(110)-oriented zinc-blende ZnSe surface in #216, 8.0 Å film
functional: hybrid DFT (HSE06)
ionization potential: 6.33 eV
experiment: ionisation energy 6.82 eV ((110) face)